DFT-r2SCAN gives Sc$_3$V$_6$C$_8$ [P31m] a bulk modulus B$_0$ of 219 GPa.

DFT-r2SCAN predicts that SrMgPt [P4/nmm] has a bulk modulus B$_0$ of 52 GPa.

DFT-r2SCAN predicts that GeSiS$_3$ [P2$_1$/c] has a bulk modulus B$_0$ of 11 GPa.

r²SCAN+U gives V$_2$Mo$_3$O$_{12}$ [C2/c] a bulk modulus B$_0$ of 52 GPa.

DFT-r2SCAN gives Sc$_2$Zr$_3$N$_5$ [I4/mmm] a bulk modulus B$_0$ of 245 GPa.

DFT-r2SCAN predicts that calcite-type ScBO3 [R-3c] has a bulk modulus B$_0$ of 176 GPa. When it is measured, the bulk modulus is 166 GPa (synchrotron powder XRD in a diamond anvil cell at room temperature).

DFT-r2SCAN gives Mg8TiHg6Zn [Pmm2] a bulk modulus B$_0$ of 58 GPa.

DFT-r2SCAN gives MgPtAl$_2$O$_6$ [R3] a bulk modulus B$_0$ of 222 GPa.

r²SCAN+rVV10 predicts that Mg4ZnO5 [C2/c] has a bulk modulus B$_0$ of 175 GPa.

DFT-r2SCAN gives TiPd$_3$Cu$_2$ [P$\bar{3}$m1] a bulk modulus B$_0$ of 179 GPa.

DFT-r2SCAN gives Hf2B3 [Cmcm] a bulk modulus B$_0$ of 231 GPa.

r²SCAN+rVV10 gives zirconium silicon selenide (ZrSiSe) [I4/mmm] a bulk modulus B$_0$ of 108 GPa. In experiments on ZrSiSe (tetragonal P4/nmm), the bulk modulus is 80 GPa (298 K, Birch-Murnaghan fit, B0' = 16, high-pressure synchrotron XRD).

r²SCAN+rVV10 predicts that WCoP [Pnma] has a bulk modulus B$_0$ of 298 GPa.

DFT-r2SCAN gives NaMg$_2$Al$_2$PTe$_4$ [P2$_1$] a bulk modulus B$_0$ of 40 GPa.

DFT-r2SCAN gives Ni6IrAl6Si2 [R-3m] a bulk modulus B$_0$ of 175 GPa.

DFT-r2SCAN gives Hf$_3$AsN$_3$ [C2/m] a bulk modulus B$_0$ of 163 GPa.

r²SCAN+rVV10 gives KNa$_2$Sc$_4$Cu$_5$Sn$_5$ [P3m1] a bulk modulus B$_0$ of 27 GPa.

DFT-r2SCAN predicts that KTaN$_2$ [I$\bar{4}$2d] has a bulk modulus B$_0$ of 59 GPa.

DFT-r2SCAN predicts that Th$_7$Ge$_2$S$_6$ [Fm$\bar{3}$m] has a bulk modulus B$_0$ of 93 GPa.

r²SCAN+rVV10 gives K$_2$Pb$_2$Te$_3$ [I2$_1$3] a bulk modulus B$_0$ of 17 GPa.

DFT-r2SCAN predicts that Y$_2$BiScO$_6$ [R$\bar{3}$] has a bulk modulus B$_0$ of 129 GPa.

r²SCAN+rVV10 gives Na$_2$GeSe$_3$ [P2$_1$/c] a bulk modulus B$_0$ of 20 GPa.

DFT-r2SCAN predicts that Ag$_8$Ru$_8$O$_{27}$ [P$\bar{4}$m2] has a bulk modulus B$_0$ of 145 GPa.

DFT-r2SCAN gives MoB [Pnma] a bulk modulus B$_0$ of 323 GPa. Measurements on MoB (I41/amd) find a bulk modulus of 311 GPa (powder, angle-dispersive X-ray diffraction in a diamond anvil cell).